La1 Lu1 O6 Y2 (space group Pm) / r2SCAN / electron band mass: 1.19 m0
MgZnO2 (space group Pm) / mBJ / computed band gap: 3.54 eV [experimental value: MgZnO2 (alloy, P63mc): band gap 4.5 eV (film)]
N1 Ru2 (space group R-3m), shear strain of +3.6% between the [0001] and [1-100] directions / PBE / density of states within about 0.2 eV of the Fermi energy: 1.089 states/eV per atom / Fermi-surface average of vF: 4.217 10⁵ m/s / ΔE vs. the undeformed cell: 1.769 meV/atom / σ_shear: 1.386 GPa
hcp Zn (space group P6_3/mmc) / vdW-DF-C09 / density of states within about 0.2 eV of the Fermi energy: 0.169 states/eV per atom / Fermi-surface average of vF: 14.19 10⁵ m/s
Ge1 N2 Zn1 (space group P3m1) / PET-MAD-S 1.6+D3(BJ) (machine-learned potential) / formation enthalpy: -0.22 eV/atom
scheelite-type AgTcO4, +3% uniaxial strain parallel to [001] / r2SCAN+SOC (remark: doubtful) / directional harmonic mean hole mass ⟨1/mh*⟩⁻¹: 2.335 m0
Mo1 O6 Te1 (space group P4/mmm), 7.5 GPa / r2SCAN / V/N: 13.0 Å^3/atom
Ge1 O6 Si2 (space group C2), under biaxial strain of -3% in the (001) plane / CHGNet 0.3.0 (machine-learned potential) / V/N: 13.2 Å^3/atom
βII-Li3VO4 / r2SCAN (remark: without LO-TO splitting) / top zone-centre optical mode: 853 cm-1 [experimental value: highest zone-centre phonon 884 cm⁻¹ (powder, infrared absorption)]
LaLuSc2O6 (space group R3) / MACE-MPA-0 (machine-learned potential) / formation enthalpy: -3.58 eV/atom
ordered In0.75Ga0.25As0.25Sb0.75 (space group Cm) / PET-OMat-S (machine-learned potential) (remark: without LO-TO splitting) / top zone-centre optical mode: 219 cm-1
As1 K1 Te2 (space group P4/mbm) / r2SCAN / unit-cell edge length a: 8.353 Å / c-axis length: 3.844 Å / theoretical density: 4.572 g cm⁻³ / mean nearest-neighbor separation: 2.984 Å
Sc2Ru3Fe3C2 (space group P-4m2) / r2SCAN (remark: doubtful) / V/N: 12.8 Å^3/atom
Ag1 In1 Sb2 (space group C2/m) / PET-OMAD-S (machine-learned potential) / formation enthalpy: 0.12 eV/atom
ordered Zr0.5Ti0.5N (space group P4/mmm) / LDA / density of states within about 0.2 eV of the Fermi energy: 0.422 states/eV per atom / Fermi-surface average of vF: 7.238 10⁵ m/s
C2 Ge1 O6 (space group C222) / PBE0@PBE / computed Eg (direct): 7.231 eV
Ni1 Si1 Ti2 (space group I-4m2), using the Mn2NiSi cell parameters / revPBE / total magnetic moment per atom: 0.00 μ_B/atom
Br1 Li1 (space group P6_3/mmc), under biaxial strain of -2% in the (10-10) plane / PBE / c-axis length: 6.325 Å / theoretical density: 3.561 g cm⁻³ / mean nearest-neighbor separation: 2.708 Å / smallest first-neighbour distance of lithium: 2.708 Å / d_max from Li to its first coordination shell: 2.762 Å / perpendicular strain ε⊥ along the (10-10) normal: 1.260 % [experimental value: unstrained Br1 Li1 (rock salt, Fm-3m): density 3.47 g/cm³ (295 K, X-ray density)]
Al7 N4 P3 (space group R3m) / PET-MAD-S 1.6 (machine-learned potential) / stiffness matrix element C44: 57.84 GPa
O5 Ta2 (space group C2/m), under biaxial strain of +1% in the (100) plane / optB86b-vdW / computed Eg (direct): 3.300 eV [experimental value: unstrained O5 Ta2 (Amm2): band gap 4.0 eV (powder, diffuse reflectance)]
B2 ErZn / PET-OMat-S (machine-learned potential) (remark: not the ground state) / bulk modulus: 60 GPa
O9 Pb3 Ti2 Zr1 (space group Pm) / HSE06 / computed band gap: 3.31 eV
Fe3 O6 Te1 (space group R3) / PBE / density of states within about 0.2 eV of the Fermi energy: 0.730 states/eV per atom / electron spin polarization in an energy window around EF: -36.96 % / highest spin magnetic moment among all atomic sites: 3.654 μB
Fe3 In2 (space group R-3m), under biaxial strain of +1% in the (0001) plane, other dimensions fixed / vdW-DF-C09 / density of states within about 0.2 eV of the Fermi energy: 0.867 states/eV per atom / electron spin polarization in an energy window around EF: -49.09 % / highest spin magnetic moment among all atomic sites: 2.039 μB
S1 Se5 Ti3 (space group P3m1) / optB88-vdW / computed band gap: 0.00 eV
ordered Hf0.2Zr0.4Ti0.4N (space group R3m), under biaxial strain of +1.5% in the (0001) plane / vdW-DF-cx / computed band gap: 0.00 eV
Hf1 O8 Si1 Zr2 (space group I-4), shear strain of +1.5% between the [001] and [100] directions / PBE / directional harmonic mean hole mass ⟨1/mh*⟩⁻¹: 2.236 m0 / ΔE vs. the undeformed cell: -0.073 meV/atom / σ_shear: -0.136 GPa
B2 Co1 Mn1 Pt2 (space group Cm), under biaxial strain of +1.2% in the (001) plane / SevenNet-l3i5 (machine-learned potential) / ΔE vs. the undeformed cell: 3.183 meV/atom / average of the two in-plane principal stresses (tension taken as positive): 3.728 GPa
Ga5As4Sb (space group Cm), +3% uniaxial strain along [010] / PBEsol / d_max from Sb to its first coordination shell: 2.629 Å / mean strain normal to the load axis: -0.736 %
ordered Ta0.5Nb0.5S2 (space group P-6m2), under biaxial strain of +2.4% in the (0001) plane / rev-vdW-DF2 / density of states within about 0.2 eV of the Fermi energy: 0.893 states/eV per atom / ΔE vs. the undeformed cell: 17.70 meV/atom / average of the two in-plane principal stresses (tension taken as positive): 5.828 GPa
B6 Co3 Tm2 (space group Cmmm) / PBE / unit-cell edge length a: 7.640 Å / b-axis length: 8.497 Å / c-axis length: 3.456 Å
WRu3O8 (space group P2/m), +4.5% biaxial strain in the (001) plane, other dimensions held / r2SCAN / computed band gap: 0.00 eV